Within GGA-PBE, ordered W0.5Mo0.5 (R-3m, #166) (at 6 GPa) (remark: doubtful: the k-mesh, or the interpolation on it, may be too coarse) is found to have a density of states within about 0.2 eV of the Fermi energy of 0.783 states/eV per atom and an average Fermi velocity of 6.633 10⁵ m/s.

VNbP2 (Imm2, #44) ((001) biaxial strain, ε = -3%) was studied in GGA-PBEsol, where its density of states within about 0.2 eV of the Fermi energy equals 0.284 states/eV per atom and its average Fermi velocity equals 2.715 10⁵ m/s.

Within r²SCAN, AlLi (Fd-3m, #227) (same cell size and shape as LiGa) is found to have a density of states within about 0.2 eV of the Fermi energy of 0.132 states/eV per atom.

Within revPBE+D3(BJ), beta-brass (ZnCu) (Pm-3m, #221) is found to have a density of states within about 0.2 eV of the Fermi energy of 0.252 states/eV per atom, an average Fermi velocity of 13.45 10⁵ m/s, a Drude plasma energy ħω_p averaged over directions of 9.613 eV and a direction-averaged ρλ of 7.216 10⁻¹⁶ Ω m².

Within GGA-PBE, TiTaSi2 (R-3m, #166) ((0001) biaxial strain, ε = -1%) is found to have a density of states within about 0.2 eV of the Fermi energy of 0.588 states/eV per atom and an average Fermi velocity of 4.113 10⁵ m/s.

Within SCAN, AgSb2Au (Cmmm, #65) (at 4.5 GPa) is found to have a density of states within about 0.2 eV of the Fermi energy of 0.364 states/eV per atom and an average Fermi velocity of 12.75 10⁵ m/s.

Within r²SCAN, Cd3AgRu3Co (P4mm, #99) is found to have a density of states within about 0.2 eV of the Fermi energy of 0.660 states/eV per atom, a spin polarization near E_F of 19.18 % and a largest atomic spin magnetic moment of 2.082 μB.

Within r²SCAN, HfTaTiO6 (Imm2) is found to have a density of states within about 0.2 eV of the Fermi energy of 0.508 states/eV per atom, a spin polarization near E_F of 99.66 % and a largest atomic spin magnetic moment of 0.866 μB.

CoCuAl2 (Cmme) (+3% biaxial strain in the (001) plane) was studied in GGA-PBEsol, where its density of states within about 0.2 eV of the Fermi energy equals 0.133 states/eV per atom, its strain energy equals 24.38 meV atom⁻¹ and its average in-plane normal stress (+ tensile, − compressive) equals 9.922 GPa.

CoCu (P-6m2) was studied in GGA-PBEsol, where its density of states within about 0.2 eV of the Fermi energy equals 1.032 states/eV per atom, its average Fermi velocity equals 3.169 10⁵ m/s, its spin polarization near E_F equals -66.67 % and its largest atomic spin magnetic moment equals 1.655 μB.

Within LAK, CoIrGeSi (P2_1, #4) (remark: doubtful) is found to have a density of states within about 0.2 eV of the Fermi energy of 0.209 states/eV per atom.

PbSi2CGe2 (P3m1) was studied in r2SCAN+rVV10, where its density of states within about 0.2 eV of the Fermi energy equals 0.218 states/eV per atom.

Within vdW-DF-cx, ZnGeN2 (Ima2, #46) is found to have a density of states within about 0.2 eV of the Fermi energy of 0.097 states/eV per atom.

bunsenite (NiO) (at 20 GPa) was studied in GGA-PBE (remark: doubtful), where its density of states within about 0.2 eV of the Fermi energy equals 0.879 states/eV per atom and its average Fermi velocity equals 4.278 10⁵ m/s.

FeNi (R-3m, #166) was studied in GGA-PBEsol, where its density of states within about 0.2 eV of the Fermi energy equals 0.896 states/eV per atom, its average Fermi velocity equals 3.531 10⁵ m/s, its spin polarization near E_F equals -46.50 % and its largest atomic spin magnetic moment equals 2.429 μB. In experiments on FeNi (alloy, Fm-3m), the ordered moment is 2.6 μB (for Fe, neutron diffuse scattering).

ordered W0.5Mo0.5N (P-3m1, #164) ((0001) biaxial strain, ε = -1%) was studied in DFT-LDA, where its density of states within about 0.2 eV of the Fermi energy equals 0.417 states/eV per atom and its average Fermi velocity equals 7.727 10⁵ m/s.

Within r²SCAN, Ti2WSi2Ge4 (C2) (+2.4% uniaxial strain along [010]) is found to have a density of states within about 0.2 eV of the Fermi energy of 0.288 states/eV per atom, a strain energy of 6.943 meV atom⁻¹ and a σ (uniaxial, tension positive) of 6.110 GPa.

Within PW91, CuCoGe2 (Pmn2_1, #31) ((100) biaxial strain, ε = +1%) is found to have a density of states within about 0.2 eV of the Fermi energy of 0.399 states/eV per atom.

Ni3Pd (Fm-3m) (at 8 GPa) was studied in GGA-PBEsol, where its density of states within about 0.2 eV of the Fermi energy equals 1.596 states/eV per atom, its spin polarization near E_F equals -61.30 % and its largest atomic spin magnetic moment equals 0.663 μB.

Al2NP (R-3m, #166) (+1.5% [1-100] uniaxial strain) was studied in LDA (VWN), where its density of states within about 0.2 eV of the Fermi energy equals 0.204 states/eV per atom and its average Fermi velocity equals 8.190 10⁵ m/s.

Within GGA-PBE, In2Cu (Amm2, #38) (at 1 GPa) is found to have a density of states within about 0.2 eV of the Fermi energy of 0.392 states/eV per atom.

Within DFT-LDA, MoTaSe4 (P-6m2, #187) is found to have a density of states within about 0.2 eV of the Fermi energy of 0.446 states/eV per atom.

Within SCAN, TiTaWSi6 (P2) (-1.5% uniaxial strain along [001]) is found to have a density of states within about 0.2 eV of the Fermi energy of 0.317 states/eV per atom.

Within WC, Ce2GdO3 (P-3m1) (remark: doubtful) is found to have a density of states within about 0.2 eV of the Fermi energy of 1.024 states/eV per atom and a spin polarization near E_F of -8.81 %.